Calculated properties

When AgBiP2S6 (P-1) is measured, the band gap is 1.7 eV (powder, 295 K, diffuse reflectance). Within hybrid DFT (HSE06), triclinic AgBiP$_{2}$S$_{6}$ (P-1) (remark: it relaxed far from the starting structure) is found to have a computed E$_{g}$ of 2.13 eV.
Measurements on GdC2 (I4/mmm) find a = 3.718, c = 6.275 Å (diffraction). Within optB88-vdW, GdC2 (I4/mmm) is found to have a lattice parameter a of 3.730 angstrom and a c lattice constant of 6.274 angstrom.